DFT results

## Na2TaNbO6 [No. 83]
DFT (PBE) results
V/N: 12.2 Å³ per atom

## FePtNi6 [Fm-3m]
MACE-MPA-0 (machine-learned potential) results
V/N: 11.8 Å³ per atom

## CoNi3Al4 [P4/mmm], -0.75% biaxial strain in the (001) plane
EAM (force field) results
V/N: 13.3 Å³ per atom

## hexagonal Ni2In, pressurized to 2 GPa
r2SCAN meta-GGA results
V/N: 13.5 Å³ per atom
measured: Ni2In (P63/mmc) at ambient pressure: volume 12.97 Å³/atom (diffraction)

## AuTe2I [No. 51], [001] axis strained uniaxially by +0.5%
DFT (PBE) results
V/N: 32.4 Å³ per atom
measured: unstrained AuTe2I (Pmma): volume 30.24 Å³/atom (diffraction)

## AsPO5 [No. 9]
r2SCAN+D3(BJ)-ATM results
V/N: 13.6 Å³ per atom
measured: AsPO5 (P212121): volume 11.14 Å³/atom (diffraction)

## Zn2SSe [R3m]
PET-OMat-S (machine-learned potential) results
V/N: 21.9 Å³ per atom

## ordered Cd0.5Hg0.5S [No. 160]
Stillinger-Weber (force field) results
V/N: 25.0 Å³ per atom